formula, symmetry, system, experiment, functional, remark, result
Sn₄GeTe₅, "I4/mmm, tetragonal", -, -, PET-OMAD-S (machine-learned potential), -, arithmetic mean of the Voigt and Reuss shear moduli 22.21 GPa; E_VRH 56.33 GPa; elastic stiffness coefficient c11 70.97 GPa; elastic stiffness coefficient c12 51.42 GPa; elastic stiffness coefficient c13 -0.51 GPa; elastic stiffness coefficient c33 121.9 GPa
Mn3NP, Cmcm, spins ferromagnetic, -, r2SCAN, -, volume per atom 10.9 Å^3/atom
C₇H₁₁NO₄, "P2₁, monoclinic", -, -, rVV10, without LO-TO splitting, top zone-centre optical mode 3481 cm-1
WRu₈, "I4/mmm, tetragonal", -, -, HSE06, -, volume per atom 13.6 Å^3/atom
BaLaPt₄, "F-43m, cubic", -, -, r2SCAN, -, incompressibility 136 GPa
LaFCl₂, "R3m, rhombohedral", +0.5% uniaxial strain along [1-100], -, PBEsol+D3, doubtful: it relaxed to a cell whose proportions differ from the given one's by over 8%, calculated E_gap 3.98 eV
C₆H₄Br₂O₂Se, "Pc, monoclinic", -, -, r²SCAN+D3(BJ), without LO-TO splitting, top zone-centre optical mode 3140 cm-1
Cu₃Ag, "I4/mmm, tetragonal", -, -, PBEsol+SOC, -, calculated E_gap 0.00 eV
K₂CaBr₄, "I4/mmm, tetragonal", -, -, evGW@r²SCAN, -, calculated E_gap 7.42 eV
Sr3MgFe2O9, P-3m1, on the lattice of Ba3MgFe2O9, -, PBEsol+DMFT, -, largest paramagnetic-state d-shell local moment at long times 2.949 μB; largest instantaneous d-shell magnetic moment 3.207 μB
2H-WTe₂, "P6₃/mmc, hexagonal", +1.5% uniaxial strain along [11-20], -, LDA, -, median of the optical transition energies 3.213 eV
DyY₉FeIn₃, "P6₃/mmc, hexagonal", -, -, PBE, -, volume per atom 28.4 Å^3/atom
CuTaF6, P42/mcm, -, -, PET-MAD-S 1.6 (machine-learned potential), without LO-TO splitting, top zone-centre optical mode 675 cm-1
In₂GaBAs₄, "I-42m, tetragonal", -, -, PET-OMAD-S (machine-learned potential), -, "elastic stiffness coefficient c44 44.27 GPa; polycrystalline Poisson's ratio ν (Hill average) 0.285; empirical Vickers hardness estimate 5.131 GPa; speed of sound (longitudinal, polycrystalline) 4.492 km s⁻¹; vt (polycrystal) 2.463 km s⁻¹; elastic-constant Debye temperature TD 289.2 K"
SnC₂Si₁₃, "P-42m, tetragonal", -, -, GFN1-xTB (tight binding), -, softest optical mode frequency at q = 0 (negative if unstable) 53.32 cm-1
CaHgAl₄Ge₂, "R-3m, rhombohedral", -, -, PET-OMat-S (machine-learned potential), -, E_form -0.16 eV per atom
Ru₃PtNiAl₅, "P4mm, tetragonal", +1.5% shear strain between [001] and [100], -, r2SCAN, -, density of electronic states g(E) within roughly 0.2 eV on either side of the Fermi level 0.379 states/eV per atom; ΔE vs. the undeformed cell 1.055 meV/atom; shear stress 1.718 GPa
TaVGe, Imma, -0.8% uniaxial strain along [100], -, PET-OMat-S (machine-learned potential), -, ΔE vs. the undeformed cell 0.554 meV/atom; uniaxial stress (tension positive) -1.392 GPa
Ca₂MnO₃, "Immm, orthorhombic", +3.6% uniaxial strain along [010], -, DD-r²SCANH, -, maximum spin magnetic moment on a single atom 4.585 μB
Sc5Ag4Sn, P4/mmm, on the lattice of Sc5Ag4Al, -, r2SCAN, -, incompressibility 98 GPa
Co₂NiAgAl₄, "Pmm2, orthorhombic", -, -, LDA, -, density of electronic states g(E) within roughly 0.2 eV on either side of the Fermi level 0.459 states/eV per atom; maximum spin magnetic moment on a single atom 0.004 μB
Sc₃CoGa₃Ge₂, "P-62m, hexagonal", -0.75% uniaxial strain along [1-100], -, PBEsol, -, volume per atom 16.2 Å^3/atom
Ti6CoPd, Pm-3, -, -, LDA, -, density of electronic states g(E) within roughly 0.2 eV on either side of the Fermi level 1.395 states/eV per atom
Ta, "Fm-3m, cubic", -, Ta (P-421m): volume = 18.34 Å³/atom (diffraction), r2SCAN, -, volume per atom 18.7 Å^3/atom
CaCrCoC₂, "I-4m2, tetragonal", spins up-up-down, -, LDA, "doubtful: the run may have ended in a false, metastable or unconverged electronic or spin state", degree of spin polarisation around EF -0.77 %; maximum spin magnetic moment on a single atom 0.056 μB
YLu₂Sc₃Pd₆, "Immm, orthorhombic", +1% uniaxial strain along [001], -, PET-OMat-S (machine-learned potential), -, volume per atom 19.6 Å^3/atom
Nb₄ZnC₂As, "P-6m2, hexagonal", -1.5% biaxial strain in the (0001) plane, -, PBEsol, -, volume per atom 13.9 Å^3/atom
Y2Zr2O7, Fd-3m, +3.6% uniaxial strain along [001], -, HSE06, -, density 5.364 g/cm3; nearest-neighbor distance averaged over all atoms 2.138 angstrom; shortest Y–neighbor distance in the first coordination shell 2.282 angstrom; maximum distance from Y to its first-shell neighbors 2.526 angstrom; ⟨ε⊥⟩ -0.826 %
C₁₂H₃₂N₂Se₉, "C2, monoclinic", -, -, r²SCAN+D3(BJ), without LO-TO splitting, top zone-centre optical mode 3360 cm-1
CsRbCaH₄, "Cmcm, orthorhombic", -, -, AM05, -, volume per atom 22.5 Å^3/atom
Cd₅S₄Se, "I4/m, tetragonal", "+2% uniaxial strain along [001], other dimensions held", -, HSE06, -, energy at which optical absorption first reaches 10 per micrometre 3.091 eV; reflectivity at 589 nm 25.12 %; real part of the complex refractive index at 589 nm 3.010; extinction coefficient at 589 nm 0.005; real part of the complex refractive index at 193 nm 1.652; extinction coefficient at 193 nm 1.976
Ca₂MnSbO₆, "C2/m, monoclinic", +2.4% shear strain between [001] and [010], -, r²SCAN+rVV10, not the ground state, net spin moment 0.40 μ_B/atom